At the rev-vdW-DF2 level, Hf1 O6 Sn1 Sr2 [P21/c] shows a calculated widest DOS gap near the Fermi level EF of 4.241 eV and a calculated energy gap between occupied and unoccupied states of 4.241 eV. At the HSE level, a neutral vacant In site (VIn) in Al4 Ga1 In1 Sb6 [Pm] (48 atoms/cell) shows a calculated widest DOS gap near the Fermi level EF of 0.798 eV, a cell spin magnetic moment of 1 μB and a largest single-site spin moment (m_max) of 0.208 μB. According to B3LYP, hexagonal Cs2NaGaF6 has a calculated widest DOS gap near the Fermi level EF of 8.682 eV and a calculated energy gap between occupied and unoccupied states of 8.682 eV. At the HISS+SOC level, K substituting for Cs (site 1 of 3) in Cs3RbAg2Bi2 [Pm] (8.33% K) shows a calculated widest DOS gap near the Fermi level EF of 1.110 eV and a calculated energy gap between occupied and unoccupied states of 1.110 eV. At the SCAN+rVV10 level, Nb at the Ge position (NbGe) in tetragonal GeO2 (site fraction 1/8) shows a calculated widest DOS gap near the Fermi level EF of 1.931 eV and a calculated energy gap between occupied and unoccupied states of 0.065 eV. When undoped GeO2 (rutile, P42/mnm) is measured, the band gap is 4.68 eV (10 K, optical absorption). According to optB86b-vdW, As substituting for Te in Al2GeTe [I-42d] (1 in 10) has a calculated widest DOS gap near the Fermi level EF of 0.996 eV and a calculated energy gap between occupied and unoccupied states of 0.000 eV. According to HSE, a neutral vacant Mn site (VMn) in Br6 K4 Mn1 [R-3c] (44 atoms/cell) has a calculated widest DOS gap near the Fermi level EF of 2.458 eV, a calculated energy gap between occupied and unoccupied states of 1.036 eV, a cell spin magnetic moment of 13 μB and a largest single-site spin moment (m_max) of 4.667 μB. At the HSE06+D3(BJ) level, a neutral native B interstitial (B_i) in B2 F8 V1 [C2/m] (33 atoms/cell) shows a calculated widest DOS gap near the Fermi level EF of 3.013 eV, a calculated energy gap between occupied and unoccupied states of 3.013 eV, a cell spin magnetic moment of 10 μB and a largest single-site spin moment (m_max) of 2.532 μB. At the mTASK level, a neutral vacant Sb site (VSb) (next to 2 Se and 4 Te) in a sheet of Sb2 Se1 Te2 (20 atoms/cell) shows a calculated widest DOS gap near the Fermi level EF of 0.577 eV and a calculated energy gap between occupied and unoccupied states of 0.000 eV. According to HSE, a neutral vacant B site (VB) in B2 O6 Sn1 Ti1 [R-3] (40 atoms/cell) has a calculated widest DOS gap near the Fermi level EF of 1.060 eV and a calculated energy gap between occupied and unoccupied states of 0.000 eV. At the r2SCAN+D3(BJ)-ATM level, Lu at the Ba position (LuBa) in Ba1 Cd1 O7 P2 [P-1] (site fraction 1/4) shows a calculated widest DOS gap near the Fermi level EF of 4.088 eV and a calculated energy gap between occupied and unoccupied states of 0.000 eV. According to PBE0-1/3, Bi at the C position (BiC) in Ag1 C1 N1 O1 [P21/m] (site fraction 1/8) (remark: doubtful) has a calculated widest DOS gap near the Fermi level EF of 3.501 eV.